DFT results

W7Cu (space group C2/m); DFT-LDA; mean density of states in a window of roughly ±0.2 eV centred on E$_F$: 0.503 states/eV per atom
NiB$_4$ (space group R$\bar{3}$m, no. 166); DFT (PBEsol) (remark: without LO-TO splitting); highest optical phonon frequency at Γ: 957 cm^-1
Rh$_5$W$_3$ (space group Amm2, no. 38); optB88-vdW (remark: doubtful: it includes the strain energy of another functional's geometry); formation energy from the elements: -0.20 eV/atom
Cu$_2$AgAu (space group P4/mmm, no. 123); DFT (PBEsol); mean density of states in a window of roughly ±0.2 eV centred on E$_F$: 0.263 states/eV per atom; mean Fermi velocity ⟨v$_F$⟩: 8.702 10⁵ m/s; modulus of rigidity (Hill average): 41.97 GPa; modulus of elasticity (Hill average): 115.5 GPa; elastic modulus C$_{11}$: 204.9 GPa; elastic modulus C$_{12}$: 120.3 GPa
Zr3MoCu2 (space group P4/mmm); r2SCAN meta-GGA; mean density of states in a window of roughly ±0.2 eV centred on E$_F$: 1.041 states/eV per atom; polarization-averaged intraband plasma energy: 4.040 eV; unscreened plasma energy in the basal plane: 4.202 eV; ω$_p$ ∥ c: 3.693 eV; orientationally averaged ρλ figure of merit: 11.28 10⁻¹⁶ Ω m²; ab-plane ρ × λ: 10.24 10⁻¹⁶ Ω m²
ε-Ti2N (space group P42/mnm); TM; formation energy from the elements: -1.39 eV/atom [measured: formation enthalpy -397.4 kJ/mol (handbook value quoted as experimental)]
Ga$_4$PAsSb$_2$ (space group P$\bar{4}$m2, no. 115); SevenNet-l3i5 (machine-learned potential); incompressibility: 54 GPa
blue gold (In$_2$Au), +1.5% uniaxial strain along [110], other dimensions held; SOGGA11; lowest optical-branch frequency at the BZ center (negative for an imaginary mode): 114.5 cm^-1